* Ta3HfO8 (Pmmm, orthorhombic): optB88-vdW calculated energy band gap 0.00 eV
* NbW3S4Te4 (P3m1, trigonal), biaxial ε∥ = +1.2%, (0001) plane: r2SCAN+D3(BJ) calculated energy band gap 0.00 eV
* Ti2GaAl (P4/mmm), +4.5% uniaxial strain along [110], other dimensions held: rVV10 calculated energy band gap 0.00 eV
* PdPTe (Cm, monoclinic), -2% [100] uniaxial strain: LDA calculated energy band gap 0.00 eV
* GaBP2 (R3m, rhombohedral): GW (G0W0@PBE) calculated energy band gap 1.16 eV
* geikielite (magnesium titanate) (R-3, rhombohedral): PBEsol0 calculated energy band gap 5.96 eV [observed: band gap = 3.7 eV (298 K)]
* demicheleite-(Cl) (bismuth sulfochloride), -4.5% [010] uniaxial strain: HSE06@PBE calculated energy band gap 2.60 eV [observed: unstrained BiSCl (Pnma): band gap = 1.89 eV (experimental value quoted from Springer Materials)]
* potassium hexabromoselenate (K2SeBr6) (Fm-3m, cubic): SCAN calculated energy band gap 1.82 eV
* Pb2GeSe3 (P-3m1, trigonal), biaxial ε∥ = -0.5%, (10-10) plane: PBE0 calculated energy band gap 0.00 eV
* WAlN2 (P-6m2, hexagonal), in the VWN2 lattice: LDA calculated energy band gap 0.00 eV
* SnHgSeTe (P-6m2, hexagonal): LDA calculated energy band gap 0.00 eV
* ordered Sn0.25Si0.25Ge0.5 (P-4m2, tetragonal), +3.6% strain along [001], no Poisson relaxation: PBEsol calculated energy band gap 0.00 eV
* CaMnFeP2 (I-4m2), +2% biaxial strain in the (001) plane: PBEsol calculated energy band gap 0.00 eV
* ordered W0.5Mo0.5O3 (P4/mmm, tetragonal): optB88-vdW calculated energy band gap 0.00 eV
* ScTaO4 (P-4m2), at 4.5 GPa: r²SCAN calculated energy band gap 3.02 eV
* HfZrO4 (P21/m): LDA (VWN) calculated energy band gap 4.15 eV
* CSi7 (Amm2), +2.4% biaxial strain in the (100) plane, other dimensions held: PBEsol calculated energy band gap 0.00 eV
* ε-indium sulfide: HSE06 calculated energy band gap 1.25 eV [observed: In2S3 (β, I41/amd): band gap = 2.0 eV]
* ordered Ga0.5Sc0.5N (P3m1, trigonal): GW (G0W0@PBE) calculated energy band gap 3.10 eV
* ordered Ga0.25Sc0.75N (Pmmm, orthorhombic): PBEsol calculated energy band gap 0.38 eV
* Be2MgP2 (P-3m1, trigonal), -1.6% [11-20] uniaxial strain: HSE06@PBE calculated energy band gap 1.12 eV
* Li6F5Br (P2/m, monoclinic), under an applied pressure of 2 GPa: rev-vdW-DF2 calculated energy band gap 3.28 eV
* In2GaAlAs4 (Cm), +4.5% shear strain between [100] and [010]: HSEsol (remark: doubtful: the step to a band edge, which was taken from another method's bands, may not hold here) calculated energy band gap 0.56 eV
* Sc2In2GaN5 (R3m), +0.75% biaxial strain in the (0001) plane: PBEsol calculated energy band gap 1.74 eV